Calculated properties

At the PBE level, rhombohedral Al$_{3}$AsIn$_{2}$Sb$_{4}$ [No. 160] shows a volume of 31.3 Å³/atom.

At the HSE06 level, the (11$\bar{2}$0) surface plane of trigonal CsF$_{6}$RbSn [No. 156] (thickness t = 12.4 Å) shows an ionization potential of 9.71 eV.

At the PBE level, the (0 0 1) surface plane of monoclinic Al$_{4}$Co$_{3}$ [No. 12] (thickness t = 4.5 Å) shows a work function of 3.88 eV.

According to PBE, monoclinic AlGaO$_{8}$Sc$_{2}$Si [No. 8] (remark: doubtful: it includes the strain energy of another functional's geometry) has a formation energy of -2.77 eV/atom.

According to r2SCAN, Si substituting for Al in InGaAlAs3 [P3m1] (11.1% Si) has a theoretical widest gap near the Fermi level of 0.561 eV and a theoretical gap between filled and empty levels of 0.000 eV.

At the PET-OMat-S (machine-learned potential) level, Cs4CdPb3Br12 [Im-3m] shows a shear modulus (Hill average) of 7.90 GPa, a Young's modulus (Hill average) of 20.95 GPa, a highest zone-centre vibration of the computed cell of 162.0 cm⁻¹, a Poisson's ratio (Hill average) of 0.326, a longitudinal speed of sound in a polycrystal of 2.616 km/s and a transverse speed of sound in a polycrystal of 1.329 km/s.

At the PBE level, monoclinic Cu$_{3}$InO$_{2}$ [No. 3] shows a shortest distance between two atoms of 1.831 Å.

According to PBE, the (1 0 0) surface plane of tetragonal HfO$_{6}$Sr$_{2}$Ti [No. 87] (thickness t = 11.2 Å) (remark: doubtful: it includes the strain energy of another functional's geometry) has a surface energy of 1.06 J/m2.

At the PET-OMat-S (machine-learned potential) level, a neutral carbon vacancy defect in trigonal CGeSi$_{4}$ [No. 156] (supercell size: 24 atoms, reference: pure elements) shows a formation energy of -0.77 eV.

According to PBEsol, a neutral selenium vacancy defect in rhombohedral Cd$_{2}$SSe [No. 166] (28 atoms per supercell) has a mean outward shift of the defect site's first shell of neighbours of 0.153 Å and a largest shift of a host atom of 0.156 Å.

According to SevenNet-0 (machine-learned potential), Sb substituting for Mg in MgO [Fm-3m] (1 in 16) has a substitution energy of 7.91 eV.

At the PBE level, the (11-20) surface of SiSn [P3m1] (8.5 Å film, hydrogen-capped) shows a surface energy relative to the bulk and H2 molecules of 0.084 J/m².

At the PBE level, the (1 1 0) surface plane of cubic Rh [No. 225] (thickness t = 13.4 Å) shows a density of states within about 0.2 eV of the Fermi level of 1.525 states/eV per atom.

At the r2SCAN+D3(BJ)-ATM level, a neutral Y vacancy in YAlO3 [R32] (40-atom cell, from the pure elements) (remark: doubtful: it includes the strain energy of another functional's geometry) shows a formation energy of 11.57 eV.

In experiments on HfSeSi (P4/nmm), the volume is 18.27 Å³/atom (diffraction). According to PBE, tetragonal HfSeSi [No. 129] has a volume of 19.4 Å³/atom.

At the PBEsol level, the (0 0 1) surface plane of o-PRuZr (thickness t = 10.9 Å) shows a surface energy of 2.62 J/m2.